Li1 Ni1 Sc1 Si1 in No. 216 was studied in MACE-MPA-0 (machine-learned potential), where its atomic volume equals 13.4 A^3/atom.

Within DFT (PBEsol), Cr1 Ni3 Pt4 in No. 139 (-2.4% strain applied along the [001] axis) is found to have an atomic volume of 12.9 A^3/atom.

Within SevenNet-l3i5 (machine-learned potential), Rh2 Si2 U1 in No. 139 is found to have an atomic volume of 16.3 A^3/atom. In the lab, it shows a volume of 16.10 Å³/atom (diffraction).

Within HSE03, Cu4 K1 S3 in No. 123 ((001) plane strained biaxially by +2%) is found to have an atomic volume of 18.0 A^3/atom.

Cu1 H3 K1 in No. 139 was studied in WC, where its atomic volume equals 11.1 A^3/atom.

Within AM05, ScAgSe2 in P-3m1 (+0.75% biaxial strain in the (10-10) plane) is found to have an atomic volume of 21.4 A^3/atom.

bixbyite In2O3 in No. 206 ((111) plane strained biaxially by -1.5%) was studied in r2SCAN meta-GGA, where its atomic volume equals 13.0 A^3/atom. Experimentally, unstrained In2O3 (Ia-3) has a volume of 12.94 Å³/atom (diffraction).

O6 Pt2 Sr1 in No. 162 was studied in r2SCAN meta-GGA, where its atomic volume equals 14.2 A^3/atom.

Within r2SCAN meta-GGA, β-HgS in No. 216 is found to have an atomic volume of 26.2 A^3/atom. In the lab, HgS (F-43m) shows a volume of 25.05 Å³/atom (diffraction).

Co1 Ni1 Ta1 in No. 63 was studied in MACE-MPA-0 (machine-learned potential), where its atomic volume equals 13.1 A^3/atom.

Within MEAM (force field), Al3 Co1 in No. 194 (+1.5% strain applied along the [0001] axis) is found to have an atomic volume of 14.6 A^3/atom.

Rb2SrSn2S4 in C2/m (+2% biaxial strain in the (001) plane) was studied in HSE06 hybrid DFT, where its atomic volume equals 31.9 A^3/atom.

Within DFT (PBEsol), Ba1 Ni1 Si1 in No. 198 is found to have an atomic volume of 21.8 A^3/atom.

anatase TiO2 in No. 141 was studied in GFN1-xTB (tight binding), where its atomic volume equals 10.2 A^3/atom. In the lab, it shows a volume of 11.36 Å³/atom (diffraction).

Within DFT (PBEsol), BaPt4O8 in R-3m is found to have an atomic volume of 16.1 A^3/atom.

Within PBEsol+U, AuVF6 in R-3 (+3% uniaxial strain along [0001]) is found to have an atomic volume of 13.1 A^3/atom.

Within HSE06+D3, ε-InSe in P-6m2 (+3.6% uniaxial strain along [11-20]) is found to have an atomic volume of 30.5 A^3/atom.

Within rev-vdW-DF2, Cd1 N2 Si1 in No. 187 is found to have an atomic volume of 14.8 A^3/atom.

Ge2 Ni3 Ru1 Si2 in No. 38 (-1% strain applied along the [010] axis) was studied in r2SCAN meta-GGA, where its atomic volume equals 12.6 A^3/atom.

Within r2SCAN meta-GGA, Cd2Zn4S5Te in P3 (-1.5% biaxial strain in the (0001) plane) is found to have an atomic volume of 22.3 A^3/atom.

Fe2 Mn3 Ni1 in No. 139 was studied in SevenNet-l3i5 (machine-learned potential), where its atomic volume equals 11.7 A^3/atom.

Se in R-3m (at 1.5 GPa) was studied in SCAN+rVV10, where its atomic volume equals 24.6 A^3/atom. Experiment gives Se (P21/c) at ambient pressure a volume of 29.25 Å³/atom (150 K, diffraction).

LaPtAlGe in Cmcm (+1% uniaxial strain along [010]) was studied in r2SCAN meta-GGA, where its atomic volume equals 21.1 A^3/atom.

Within vdW-DF-cx, Bi3 S4 in No. 12 is found to have an atomic volume of 25.5 A^3/atom.